{"formula": "wurtzite indium mononitride", "case": "silicon substituting for nitrogen, under -1.5% of biaxial strain in the (0001) plane, 1 in 18", "xc": "PBEsol", "lattice constant a [Å]": 3.478, "lattice constant c [Å]": 5.935, "mean distance from the doped site to its 4 nearest neighbours [Å]": 2.448, "change in volume per atom [%]": 2.434}
{"formula": "VPtSi", "sg": "F-43m", "case": "neutral Si vacancy, 24-atom cell, from the pure elements", "xc": "SevenNet-0 (machine-learned potential)", "formation energy [eV]": 2.44}
{"formula": "Co2CuNi2", "case": "film, in (001) orientation,, about 12 Å thick (on the ordered crystal's own axes), with Ru for the outermost Co", "xc": "PBEsol", "work function [eV]": 5.06}
{"formula": "tetragonal lithium calcium orthosilicate (100) surface", "sg": "I-42m", "case": "7.6 Å film", "xc": "HSE06@PBE", "electron affinity [eV]": 2.85}
{"formula": "Sc4Y3N7", "sg": "C2/m", "case": "neutral Y vacancy (site 1 of 2), 42-atom cell, from the pure elements", "xc": "r²SCAN+rVV10", "formation energy [eV]": 9.21}
{"formula": "ilmenite lithium metaniobate", "xc": "PET-OMat-S (machine-learned potential)", "volume [Å³/atom]": 11.6, "experiment": "volume 11.26 Å³/atom (diffraction)"}
{"formula": "cubic elemental potassium (111) surface", "sg": "Im-3m", "case": "7.6 Å film", "xc": "r2SCAN", "remark": "doubtful: it includes the strain energy of another functional's geometry", "surface energy [J/m2]": 0.14, "experiment": "K (bcc, Im-3m): mean surface energy 0.149 J/m²"}
{"formula": "alpha-cristobalite-like carbon dioxide", "case": "neutral lithium at an interstitial site, 24-atom cell", "xc": "HSE06", "calculated widest gap near the Fermi level [eV]": 3.693, "calculated gap between filled and empty levels [eV]": 0.177, "net spin moment of the cell [μB]": 1, "largest spin moment on one atom [μB]": 0.269}
{"formula": "hexagonal Hf3Mo2N6W", "sg": "P-62m", "xc": "MACE-MPA-0 (machine-learned potential)", "remark": "doubtful: it relaxed to a cell whose proportions differ from the given one's by over 8%", "volume [Å³/atom]": 10.8}
{"formula": "trigonal ordered W0.5Mo0.5S0.5Te1.5", "sg": "P3m1", "case": "chlorine substituting for sulfur, under +2.4% of biaxial strain in the (0001) plane (on the ordered crystal's own axes), 1 in 4", "xc": "r2SCAN", "remark": "doubtful", "net spin moment of the cell [μB]": 1}
{"formula": "wurtzite MgS", "sg": "P63mc", "case": "As substituting for S, 2.78% As", "xc": "SCAN", "calculated widest gap near the Fermi level [eV]": 2.483, "calculated gap between filled and empty levels [eV]": 0.677}
{"formula": "orthorhombic ordered Mg0.5Zn0.5O", "sg": "Amm2", "case": "aluminum substituting for zinc (site 3 of 3), 1 in 6", "xc": "PBEsol", "lattice constant a [Å]": 4.278, "lattice constant b [Å]": 4.270, "lattice constant c [Å]": 12.69, "mean distance from the doped site to its 6 nearest neighbours [Å]": 1.968, "change in volume per atom [%]": 1.089}